DFT results

Crystal, Space group, Case, Functional, Remark, Average volume per atom [A^3/atom], observed
Al₃PBiSb, "P3m1, #156", -, LDA, -, 26.2, -
titanium platinum selenide Ti₃PtSe₈, "P-3m1, #164", -, BEEF-vdW, doubtful: it relaxed to a cell whose proportions differ from the given one's by over 8%, 24.4, -
CGe9Si2, P3m1, -, GGA-PBEsol, -, 20.4, -
Y-Au compound YAu₅, "P6/mmm, #191", -, r2SCAN+SOC, -, 20.1, -
chalcopyrite CdSnAs₂, -, -, BEEF-vdW, -, 30.2, -
ScCo₂BSi, "Fmm2, #42", -, HISS, -, 11.3, -
potassium sodium thallium iodide KNaTl₂I₄, "P2/m, #10", -1.5% uniaxial deformation along [100], r²SCAN, -, 41.5, -
Ba-Zn-Ni compound BaZn₂Ni, "R3m, #160", -, r²SCAN, -, 22.5, -
ruthenium silicide Ru₂Si₃, "I4/mmm, #139", -, SevenNet-l3i5 (machine-learned potential), -, 13.0, Ru2Si3 (P-4c2): volume 13.47 Å³/atom (diffraction)
Cu3Co4Ge2, P-3m1, -, PET-OMat-S (machine-learned potential), -, 11.6, -
Ir-Mn-Ga compound Ir₂MnGa, "P4/mmm, #123", -, r²SCAN, -, 13.9, -
Ge₃Si₂C, "P3m1, #156", (10-10) in-plane biaxial strain of +0.5%, SG4, -, 18.0, -
Ca-Bi compound CaBi, "P6₃/mmc, #194", (0001) in-plane biaxial strain of +1.6%, r2SCAN+SOC, -, 35.6, -
ZnInGaHfN4, Pm, -, PET-OMAD-S (machine-learned potential), -, 13.4, -
VNbO4, Cmm2, -, GGA-PBEsol, -, 10.8, -
CrB-type TaB, -, -, MS0, -, 11.1, volume 11.21 Å³/atom (diffraction)
Mg-Cu-Ga compound Mg₄CuGa, "I422, #97", -, AM05, -, 18.8, -
W-Ni compound W₂Ni, "I4/mcm, #140", -, r²SCAN, -, 14.0, -
La-Ru-Ga compound LaRu₂Ga₃, "P6/mmm, #191", -, optB88-vdW, -, 18.5, -
LuPO4, P4/nbm, -, MACE-MPA-0 (machine-learned potential), -, 10.6, LuPO4 (I41/amd): volume 11.45 Å³/atom (diffraction)
TaNb₅As₂P₄, "Imm2, #44", (001) in-plane biaxial strain of -3%, r2SCAN+SOC, -, 16.0, -
zirconium titanium tantalum nitride ZrTi₂TaN₄, "R3m, #160", -, PET-OMAD-S (machine-learned potential), -, 10.2, -
Co-Cu-Ga compound CoCuGa₂, "I-4m2, #119", -, r²SCAN, -, 12.3, -
Sr-Ag-Al compound SrAg₂Al₂, "I4/mmm, #139", -, WC, -, 22.0, -
In2Ga2PAs3, P3m1, -, PBEsol+D3(BJ), -, 24.1, -
cesium sodium mercury antimonide Cs₂Na₂HgSb₂, "R-3m, #166", -, LDA, -, 39.2, -
silver bromide AgBr₃, "R-3m, #166", -, rSCAN, -, 31.4, -
Cs₄H₃F, "I4/mmm, #139", -, r²SCAN, -, 30.7, -
Cd₄Hg₂Se₄TeS, "Cm, #8", -, GGA-PBEsol, -, 28.7, -
Ti₃Mo₂Si₂C₇, "R3m, #160", (0001) in-plane biaxial strain of -0.75%, r2SCAN+rVV10, -, 12.1, -
OsInO4, P21/c, -, GGA-PBEsol, -, 11.7, -
Sr₄N₂HCl, "R-3m, #166", -, HSE, -, 21.4, -